Computed values

IrSn8 [P-62m]
functional: AM05
cell volume per atom: 25 Å³ per atom

Ba2CoLiN [P4/mmm]
functional: PBEsol
compression modulus: 51 GPa

ordered Cd0.5Zn0.5Se [P4/mmm]
functional: PET-OMAD-S (machine-learned potential)
compression modulus: 69 GPa

NaAgO2 [Pmmm]
functional: MACE-MPA-0 (machine-learned potential)
ΔE_f: -0.8 eV per atom

NaBaSrO6At [F-43m]
functional: PBEsol
Poisson's ratio ν_H in the Hill approximation: 0.364
polycrystalline longitudinal elastic wave velocity v_l: 4.293 km s⁻¹
shear sound speed (polycrystalline): 1.982 km s⁻¹
Debye temperature from elastic constants: 271.5 K

Ba2ScRuO6 [Fm-3m]
functional: r²SCAN
remark: not the ground state
calculated band gap: 0.7 eV

TaWS5 [C2/c]
functional: PBEsol
cell volume per atom: 21 Å³ per atom

BaCaSnBiO6 [F-43m], at 9 GPa
functional: PBEsol
cell volume per atom: 14 Å³ per atom

RuAlO4 [P21/c]
functional: r²SCAN
length of lattice vector a: 5.354 Å
unit-cell edge length b: 4.494 Å
c: 5.385 Å
ρ_calc: 5.395 g/cc
avg. NN distance r_NN: 1.896 Å
lattice parameter β (conventional cell): 114.2 °

alpha-CF4 [C2/c], at 2 GPa
functional: PBEsol+D3(BJ)
cell volume per atom: 11 Å³ per atom
experiment: CF4 (C2/c) at ambient pressure: volume = 13.32 Å³/atom (diffraction)

Mo2IrCo5 [Amm2]
functional: SCAN
magnetic moment per atom: 0.5 Bohr magnetons per atom

Pb2AlBiO6 [Fm-3m]
functional: SCAN0
calculated band gap: 2.6 eV